Calculated properties

crystal  space group  system  method  result  experiment
Fe$_{2}$Ni$_{2}$Tl  R-3m, rhombohedral  -  r2SCAN  density 10.63 g/cc; average nearest-neighbor distance 2.463 Å; a-axis lattice constant 4.106 Å; c 13.91 Å; mean Tl-site bond distance (CN = 8) 2.674 Å  -
Pb$_{5}$SnTe$_{6}$  P-3m1, trigonal  -  HSE06  density 7.767 g/cc; average nearest-neighbor distance 3.240 Å; a-axis lattice constant 4.589 Å; c 22.51 Å; mean Te-site bond distance (CN = 6) 3.247 Å  -
ZrVC  I-42d, tetragonal  -  r2SCAN  density 6.107 g/cc; average nearest-neighbor distance 2.098 Å; a-axis lattice constant 7.291 Å; c 6.309 Å; mean Zr-site bond distance (CN = 3) 2.252 Å  -
Hg$_{3}$SbS$_{4}$  P-43m, cubic  -  r2SCAN  density 6.248 g/cc; average nearest-neighbor distance 2.633 Å; a-axis lattice constant 6.095 Å; mean Hg-site bond distance (CN = 4) 2.628 Å  -
NaZnP  P4/nmm, tetragonal  -  r2SCAN  density 3.572 g/cc; average nearest-neighbor distance 2.639 Å; a-axis lattice constant 4.028 Å; c 6.838 Å; mean Zn-site bond distance (CN = 4) 2.482 Å  a = 4.066 Å
Sc$_{2}$HfN$_{3}$  P-3m1, trigonal  -  r2SCAN  density 7.515 g/cc; average nearest-neighbor distance 2.236 Å; a-axis lattice constant 3.185 Å; c 7.808 Å; mean Sc-site bond distance (CN = 6) 2.262 Å  -
monoclinic AlInGa4P4Sb2  C2  -  HSE06  density 4.566 g/cc; average nearest-neighbor distance 2.449 Å; a-axis lattice constant 5.751 Å; b-axis length 17.33 Å; c 5.750 Å; β angle of the conventional unit cell 90.21 degrees  -
BaAsSi  P-6m2  -  r2SCAN  density 4.785 g/cc; average nearest-neighbor distance 2.894 Å; a-axis lattice constant 4.458 Å; c 4.847 Å; mean As-site bond distance (CN = 3) 2.574 Å  -
IrB2  P63/mmc  -  r2SCAN  density 12.46 g/cc; average nearest-neighbor distance 2.027 Å; a-axis lattice constant 3.061 Å; c 7.022 Å; mean Ir-site bond distance (CN = 8) 2.206 Å  -
Na$_{3}$CdH$_{5}$  I4/mcm, tetragonal  -  r2SCAN  density 2.521 g/cc; average nearest-neighbor distance 2.073 Å; a-axis lattice constant 6.756 Å; c 10.76 Å; avg. 1NN shell distance (Na site) 2.644 Å  -
Hg$_{2}$Al  P6$_{3}$mc, hexagonal  -  r2SCAN  density 10.39 g/cc; average nearest-neighbor distance 2.797 Å; a-axis lattice constant 4.372 Å; c 8.264 Å; avg. 1NN shell distance (Hg site) 3.258 Å  -
Sc2SeS  P63/mmc  -  r2SCAN  density 4.411 g/cc; average nearest-neighbor distance 2.614 Å; a-axis lattice constant 3.722 Å; c 12.61 Å; minimum pair distance r$_{min}$ around Sc sites 2.559 Å  -
Y$_{4}$Ir$_{3}$Pd  P4/mmm, tetragonal  -  r2SCAN  density 10.65 g/cc; average nearest-neighbor distance 2.968 Å; a-axis lattice constant 4.803 Å; c 7.017 Å; mean Ir-site bond distance (CN = 8) 2.970 Å  -
AgTlTe  P-6m2  -  r2SCAN  density 7.862 g/cc; average nearest-neighbor distance 3.040 Å; a-axis lattice constant 4.757 Å; c 4.740 Å; minimum pair distance r$_{min}$ around Ag sites 2.747 Å  -
In$_{2}$GaSb$_{3}$  Imm2, orthorhombic  -  r2SCAN  density 5.577 g/cc; average nearest-neighbor distance 2.719 Å; a-axis lattice constant 4.534 Å; b-axis length 13.60 Å; c 6.418 Å; mean Sb-site bond distance (CN = 4) 2.779 Å  -
TiTaHfRu$_{3}$  P3m1, trigonal  -  r2SCAN  density 12.56 g/cc; average nearest-neighbor distance 2.691 Å; a-axis lattice constant 4.454 Å; c 5.469 Å; mean Hf-site bond distance (CN = 14) 2.922 Å  -
iridarsenite (IrAs$_{2}$)  -  -  r2SCAN  density 10.71 g/cc; average nearest-neighbor distance 2.444 Å; a-axis lattice constant 6.093 Å; b-axis length 6.099 Å; c 6.192 Å; β angle of the conventional unit cell 112.9 degrees  density = 10.86 g/cm³ (300 K), a = 6.055, b = 6.072, c = 6.159 Å (powder, on the paper's own axes)
NaIn2Br3  Immm  -  r2SCAN  density 4.136 g/cc; average nearest-neighbor distance 3.085 Å; a-axis lattice constant 4.329 Å; b-axis length 6.398 Å; c 14.27 Å; mean Br-site bond distance (CN = 6) 3.219 Å  -
Y$_{2}$RhCdAl$_{4}$  Amm2, orthorhombic  -  r2SCAN  density 5.321 g/cc; average nearest-neighbor distance 2.682 Å; a-axis lattice constant 6.902 Å; b-axis length 4.386 Å; c 10.33 Å; mean Cd-site bond distance (CN = 9) 2.838 Å  -
YAlH$_{6}$  R-3m, rhombohedral  -  r2SCAN  density 2.939 g/cc; average nearest-neighbor distance 1.782 Å; a-axis lattice constant 4.305 Å; c 12.88 Å; mean Al-site bond distance (CN = 6) 1.692 Å  -
TaNiIr$_{2}$  I-4m2, tetragonal  -  r2SCAN  density 18.36 g/cc; average nearest-neighbor distance 2.676 Å; a-axis lattice constant 3.784 Å; c 7.881 Å; mean Ni-site bond distance (CN = 12) 2.713 Å  -
LiRh2Ge  Fm-3m  -  r2SCAN  density 9.419 g/cc; average nearest-neighbor distance 2.538 Å; a-axis lattice constant 5.860 Å; mean Rh-site bond distance (CN = 8) 2.538 Å  -
Al$_{4}$N$_{3}$Sb  P3m1, trigonal  at 3 GPa  r2SCAN  density 4.059 g/cc; average nearest-neighbor distance 1.985 Å; mean Sb-site bond distance (CN = 4) 2.990 Å  -
Mn$_{2}$Fe$_{4}$AlSn$_{5}$  Immm, orthorhombic  -  r2SCAN  density 7.322 g/cc; average nearest-neighbor distance 2.630 Å; a-axis lattice constant 5.239 Å; b-axis length 9.005 Å; c 9.171 Å; mean nearest-neighbour (NN) distance of tin for a coordination number of 6 2.706 Å  -